First-principles data

compound, space group, observed, theory, cell volume per atom [Å3/atom]
Na2PbP2O7, P-1, volume 13.46 Å³/atom (diffraction), HSE06+D3, 13
Tc3Sc2Si4, "P2_1/c, No. 14", -, r²SCAN, 15
ZnCd2Hg2Se5, "I-4m2, No. 119", -, HSEsol, 27
CsIn3O5, Pnma, -, r²SCAN, 16
GaKTe2, "I-42d, No. 122", -, HSE06+D3, 33
Sc4Y3LaO12, "Pm, No. 6", -, r²SCAN, 13
Al8Cu4Tb, "I4/mmm, No. 139", -, r²SCAN, 15
Ag8Se, "I4/mmm, No. 139", -, r²SCAN+rVV10, 17
VMo, Cmmm, -, r²SCAN, 14
Zn3Sr2Ge, "Cm, No. 8", -, r²SCAN, 23
Co3SmB2, "P6/mmm, No. 191", volume 11.29 Å³/atom (diffraction), GGA-PBEsol, 11
MgAg2SiSe3S, "Cm, No. 8", -, r²SCAN, 24
BiCu3S3, P212121, volume 19.26 Å³/atom (diffraction), r²SCAN+rVV10, 19
BiNdO2Cl2, "P4mm, No. 99", -, r²SCANh, 19
WN18, "P-3, No. 147", -, HSE06+D3, 15
Ta2LaSrO3N3, "R32, No. 155", -, HSE, 13